Crystal	Symmetry	Case	Theory	Remark	Result	measured
OsTe2 (osmium ditelluride)	Pa-3, cubic	-	MS2	doubtful	density of states N(E) averaged over approximately E_F ± 0.4 eV 0.092 states/eV per atom	-
Rh (rhodium metal)	-	-	LDA	-	density of states N(E) averaged over approximately E_F ± 0.4 eV 1.332 states/eV per atom	-
Li (lithium metal)	Fm-3m, cubic	-	PBE	-	density of states N(E) averaged over approximately E_F ± 0.4 eV 0.494 states/eV per atom	-
TaZrC2	P4/mmm, tetragonal	-	PBEsol	doubtful	density of states N(E) averaged over approximately E_F ± 0.4 eV 0.286 states/eV per atom; energy of mixing ΔE_mix (reference states: ZrC and TaC, both in space group Fm-3m) -6.027 meV per atom	-
LiCu3	Pm-3m	-	PBE	-	density of states N(E) averaged over approximately E_F ± 0.4 eV 0.279 states/eV per atom	-
AlB2-type TiB2	P6/mmm	-	PBEsol	-	density of states N(E) averaged over approximately E_F ± 0.4 eV 0.130 states/eV per atom; shear modulus (VRH average) 269.6 GPa; E_VRH 604.4 GPa; elastic constant C11 676.0 GPa; elastic constant C12 71.71 GPa; elastic constant C13 110.5 GPa	shear modulus 241 GPa (ceramic, ultrasonic velocity), Young's modulus 529 GPa (ceramic), C11 690 GPa (hexagonal, single crystal, 298 K), C12 48.98 GPa (single crystal, 300 K), C13 93 GPa (single crystal, dynamic resonance)
Si2GeC	P-4m2	-	WC	-	density of states N(E) averaged over approximately E_F ± 0.4 eV 0.158 states/eV per atom	-
A15 InNb3	-	-	PBEsol	-	density of states N(E) averaged over approximately E_F ± 0.4 eV 1.327 states/eV per atom; ω_max(Γ) of the simulation cell 199.8 1/cm	-
Ir (iridium)	-	-	r2SCAN	-	density of states N(E) averaged over approximately E_F ± 0.4 eV 0.922 states/eV per atom	-
NbTa3C4	Pm-3m, cubic	-	PBEsol	doubtful	density of states N(E) averaged over approximately E_F ± 0.4 eV 0.317 states/eV per atom	-
B1 zirconium nitride	-	-	PBE	-	density of states N(E) averaged over approximately E_F ± 0.4 eV 0.331 states/eV per atom	-
body-centered cubic rubidium	-	-	PBE	-	density of states N(E) averaged over approximately E_F ± 0.4 eV 0.913 states/eV per atom; elastic constant C11 3.00 GPa; elastic constant C12 2.72 GPa; elastic constant C44 1.76 GPa	C11 2.96 GPa (bcc), C12 2.5 GPa (cubic, single crystal, 170 K), C44 1.71 GPa (cubic, single crystal, 170 K)
rock-salt ScN	Fm-3m	-	PBEsol	-	density of states N(E) averaged over approximately E_F ± 0.4 eV 0.040 states/eV per atom	-
Ag	Fm-3m	-	PBEsol	-	density of states N(E) averaged over approximately E_F ± 0.4 eV 0.278 states/eV per atom; shear modulus (VRH average) 36.01 GPa; E_VRH 98.29 GPa; elastic constant C11 146.6 GPa; elastic constant C12 108.3 GPa; elastic constant C44 54.92 GPa	shear modulus 30.3 GPa (fcc), Young's modulus 76 GPa (fcc, annealed), C11 119 GPa (single crystal), C12 90.7 GPa (fcc, single crystal, 298 K), C44 46 GPa (single crystal, 300 K)
Ba (barium)	Fm-3m, cubic	-	PBEsol	-	density of states N(E) averaged over approximately E_F ± 0.4 eV 1.698 states/eV per atom; orientationally averaged unscreened plasma frequency 2.924 eV; orientationally averaged ρλ figure of merit 19.95 10⁻¹⁶ Ω m²; E − E_bcc 15.65 meV per atom	-
ZnRh	Pm-3m, cubic	-	AM05	-	density of states N(E) averaged over approximately E_F ± 0.4 eV 0.915 states/eV per atom	-
Nb	Im-3m	-	PBEsol	doubtful	density of states N(E) averaged over approximately E_F ± 0.4 eV 1.351 states/eV per atom	-
RhPd3	Pm-3m, cubic	-	r2SCAN	-	density of states N(E) averaged over approximately E_F ± 0.4 eV 1.590 states/eV per atom	-
rock-salt hafnium carbide	Fm-3m, cubic	-	r2SCAN	-	density of states N(E) averaged over approximately E_F ± 0.4 eV 0.128 states/eV per atom; orientationally averaged unscreened plasma frequency 3.673 eV; orientationally averaged ρλ figure of merit 27.96 10⁻¹⁶ Ω m²	-
hcp Mg	P63/mmc	-	PBEsol	-	density of states N(E) averaged over approximately E_F ± 0.4 eV 0.394 states/eV per atom; orientationally averaged unscreened plasma frequency 7.740 eV; basal-plane Drude plasma energy ħω_p 7.516 eV; ω_p ∥ c 8.168 eV; orientationally averaged ρλ figure of merit 9.566 10⁻¹⁶ Ω m²; basal-plane resistivity scaling figure of merit (ρ_0λ) 9.908 10⁻¹⁶ Ω m²	-
Cu6AuPt	Fm-3m, cubic	-	PBEsol	-	density of states N(E) averaged over approximately E_F ± 0.4 eV 0.268 states/eV per atom; shear modulus (VRH average) 70.23 GPa; E_VRH 187.0 GPa; ω_max(Γ) of the simulation cell 248.7 1/cm; energy of mixing ΔE_mix (reference states: AuCu3 and PtCu3, both in space group Pm-3m) -13.68 meV per atom; VRH Poisson's ratio 0.332	-
Al (aluminum)	-	-	PBE	-	density of states N(E) averaged over approximately E_F ± 0.4 eV 0.409 states/eV per atom	-
NbZrC2	P4/mmm, tetragonal	superlattice period 1 + 1	PBE	-	density of states N(E) averaged over approximately E_F ± 0.4 eV 0.308 states/eV per atom	-
Ti3ZrN4	Pm-3m, cubic	-	PBEsol	-	density of states N(E) averaged over approximately E_F ± 0.4 eV 0.425 states/eV per atom; shear modulus (VRH average) 185.1 GPa; E_VRH 456.6 GPa; ω_max(Γ) of the simulation cell 646.9 1/cm; energy of mixing ΔE_mix (reference states: TiN and ZrN, both in space group Fm-3m) 72.20 meV per atom; VRH Poisson's ratio 0.233	-